Simulation summary

Formula & Space group & Case & Functional & Remark & Result & measured \\
\hline
NbTa3Si4 & Pmm2, orthorhombic & - & GGA-PBEsol & - & density of states within about 0.2 eV of the Fermi level 0.359 states/eV per atom & - \\
RuFeSi4 & R-3m & - & revPBE & - & density of states within about 0.2 eV of the Fermi level 0.571 states/eV per atom & - \\
HfZrN2 & C2/m, monoclinic & under +1.2% shear between [100] and [010] & GGA-PBE & - & density of states within about 0.2 eV of the Fermi level 0.253 states/eV per atom; energy relative to the unstrained cell 0.701 meV/atom; shear stress 1.575 GPa & - \\
Al & - & - & GGA-PBE & - & density of states within about 0.2 eV of the Fermi level 0.394 states/eV per atom; mean Fermi velocity 15.04 10⁵ m/s; shear modulus (Hill average) 32.11 GPa; Young's modulus (Hill average) 84.83 GPa; elastic constant C11 115.5 GPa; elastic constant C12 60.59 GPa & shear modulus = 26.5 GPa (298 K), Young's modulus = 70.6 GPa (99.5% purity), C11 = 106.9 GPa (fcc, single crystal), C12 = 61 GPa (face-centred cubic, literature experiment) \\
TiNbGe2Si2 & F222, orthorhombic & - & r2SCAN+rVV10 & - & density of states within about 0.2 eV of the Fermi level 0.259 states/eV per atom & - \\
MoSiC2 & P-4m2, tetragonal & - & RPBE & - & density of states within about 0.2 eV of the Fermi level 0.703 states/eV per atom; mean Fermi velocity 3.757 10⁵ m/s & - \\
Mo3CrCN3 & Pm, monoclinic & under 3 GPa pressure & GGA-PBEsol & - & density of states within about 0.2 eV of the Fermi level 0.513 states/eV per atom & - \\
Ge2Ga2Te5 & R3m, rhombohedral & - & r2SCAN+rVV10 & doubtful & density of states within about 0.2 eV of the Fermi level 0.257 states/eV per atom & - \\
Fe5Ni3 & Cmmm & - & LAK & - & density of states within about 0.2 eV of the Fermi level 0.567 states/eV per atom; spin polarisation near the Fermi level -57.22 %; largest spin moment on one atom 3.035 μB & - \\
Ba2PbSnO6 & P4/mmm, tetragonal & - & GGA-PBEsol & doubtful & density of states within about 0.2 eV of the Fermi level 0.106 states/eV per atom & - \\
Mg3Na2P2S & P4/mmm, tetragonal & -2.4% biaxial (001) strain at constant perpendicular cell length & GGA-PBEsol & - & density of states within about 0.2 eV of the Fermi level 0.186 states/eV per atom; energy relative to the unstrained cell 10.24 meV/atom; mean in-plane stress, positive in tension -3.664 GPa & - \\
NbRuMo2 & Fm-3m, cubic & - & GGA-PBE & - & density of states within about 0.2 eV of the Fermi level 1.229 states/eV per atom; shear modulus (Hill average) 91.49 GPa; Young's modulus (Hill average) 244.0 GPa; elastic constant C11 367.7 GPa; elastic constant C12 182.0 GPa; elastic constant C44 90.59 GPa & - \\
hexagonal ReB2 & P6_3/mmc, hexagonal & -2% axial strain in the [1-100] direction & GGA-PBEsol & - & density of states within about 0.2 eV of the Fermi level 0.215 states/eV per atom; energy relative to the unstrained cell 7.480 meV/atom; uniaxial stress, positive in tension -13.12 GPa & - \\
WMnO4 & Cmmm & - & PW91 & - & density of states within about 0.2 eV of the Fermi level 0.338 states/eV per atom; spin polarisation near the Fermi level 38.29 %; largest spin moment on one atom 3.617 μB & WMnO4 (wolframite, monoclinic P2/c): ordered moment = 4.5 μB (for Mn, 9 K, neutron diffraction) \\
NbTaN2 & P-6m2, hexagonal & - & GGA-PBEsol & - & density of states within about 0.2 eV of the Fermi level 0.186 states/eV per atom; mean Fermi velocity 4.727 10⁵ m/s & - \\
BaZrAl4Ge4 & P2/m, monoclinic & - & GGA-PBE & - & density of states within about 0.2 eV of the Fermi level 0.435 states/eV per atom & - \\